Formula	Symmetry	System	Method	Remark	Net moment [μB/atom]	experiment
Hf2VS3Se3	P3m1	with the lattice vectors of Hf2SnS3Se3	r2SCAN+rVV10	-	0.11	-
L10 NiPt	P4/mmm	-	r2SCAN+SOC	-	0.61	Ni0.5Pt0.5 (alloy, Fm-3m): saturation moment per atom 0.22 μB (average moment per atom)
Ta2CrTiMn2	C2/m	-	DFT-r2SCAN	doubtful	0.31	-
MnNi7	Fm-3m	(001) plane strained biaxially by -2.25%, remaining dimensions unchanged	DFT-r2SCAN	-	1.02	-
Mn2CoGa	F-43m	under biaxial strain of +2.4% in the (111) plane	WC	-	1.82	unstrained Mn2CoGa (F-43m): saturation moment per atom 0.505 μB (polycrystal, SQUID magnetometry at 5 K in 5 T)
antiperovskite Co3MgC	Pm-3m	-	rVV10	-	0.22	-
CoV2O6	C2/m	-	DFT-r2SCAN	-	0.33	saturation moment per atom 0.5 μB (powder, in a saturating field, 2 K, SQUID-VSM)
Y2CoCuC	P4/mmm	with the lattice vectors of Y2CoPdC	DFT-HSE06	-	0.01	-
CuNbVO6	P1	-	DD-RSH-CAM	-	0.11	-
CrHfAs2	P-3m1	(0001) plane strained biaxially by +2%, remaining dimensions unchanged	HSEsol	-	0.00	-
AgCoP	F-43m	with the lattice vectors of RhCoP	r2SCAN+rVV10	-	0.41	-
InMnGaF6	P312	-	DFT-PBEsol	-	0.56	-